Formula  Space group  measured  Functional  Volume per atom [Å3/atom]
BaMg2Bi2  P-3m1  volume = 33.63 Å³/atom (diffraction)  r2SCAN+D3(BJ)  33.7